lepidocrocite (HFeO2) in Cmcm
functional: PBEsol
remark: not the ground state; doubtful: the run may have ended in a false, metastable or unconverged electronic or spin state
density of states within about 0.2 eV of the Fermi level: 0.641 states/eV per atom
spin polarisation near the Fermi level: -17.96 %
largest spin moment on one atom: 3.273 μB
expt.: HFeO2 (goethite, Pnma): ordered moment = 3.8 μB (for Fe)

cubic HfO2
functional: PET-OMat-S (machine-learned potential)
remark: without LO-TO splitting
highest zone-center phonon: 569 cm-1
expt.: HfO2 (monoclinic, P21/c): highest zone-centre phonon = 774 cm⁻¹ (highest Raman-active mode, Raman spectroscopy)

TaPbSe2 in P-6m2
functional: SevenNet-l3i5 (machine-learned potential)
remark: without LO-TO splitting
highest zone-center phonon: 254 cm-1

In3AlNSb3 in Pmm2, +1% biaxial strain in (001), no Poisson relaxation
functional: PBE
density of states within about 0.2 eV of the Fermi level: 0.201 states/eV per atom
energy relative to the unstrained cell: 1.893 meV/atom
mean in-plane stress, positive in tension: 1.064 GPa

KCrP2S7 in C2
functional: PET-OMat-S (machine-learned potential)
formation energy: -0.57 eV/atom

ordered Sn0.5Ge0.5Te in P4/mmm, +2% isotropic strain within the (001) plane
functional: AM05
energy relative to the unstrained cell: 9.790 meV/atom
mean in-plane stress, positive in tension: 2.587 GPa

AuTeI in P21/c, -1.5% biaxial strain in the (010) plane
functional: PBE0@PBE
calculated smallest direct gap: 1.906 eV
expt.: unstrained AuTeI (P21/c): optical gap = 0.9 eV (approximate value, spectral reflectance)

ferroelectric LiNbO3
functional: PBE
calculated smallest direct gap: 3.510 eV
expt.: smallest direct gap = 3.9 eV (single crystal, 298 K, direct transition)

ordered Cd0.5Mg0.5Br2, sheet
functional: HSE06
ionization potential: 8.07 eV

Bi2YAlO6 in P4/mmm
functional: CHGNet 0.3.0 (machine-learned potential)
lowest optical phonon at the zone centre (negative if imaginary): -315.8 cm⁻¹

GeSb2SeTe3 in Imm2
functional: PET-OMat-S (machine-learned potential)
remark: without LO-TO splitting
highest zone-center phonon: 168 cm-1

HgZn2S3 in P3m1, +1% isotropic strain within the (0001) plane
functional: LDA
hole mass (harmonic mean over directions): 0.304 m_e

NbWO5 in Pmmm
functional: PET-OMat-S (machine-learned potential)
remark: without LO-TO splitting
highest zone-center phonon: 742 cm-1

WO3 in Pm-3m, -3% strain along the [110] axis, no transverse cell relaxation
functional: PBE
remark: without LO-TO splitting
highest zone-center phonon: 628 cm-1

Ni3TeO6 in R3, -2% isotropic strain within the (0001) plane
functional: PBEsol
volume: 10.0 Å³/atom
expt.: unstrained Ni3TeO6 (R3): volume = 10.34 Å³/atom (diffraction)

Mg4Si3GeN8 in P1
functional: WC
calculated band gap: 3.71 eV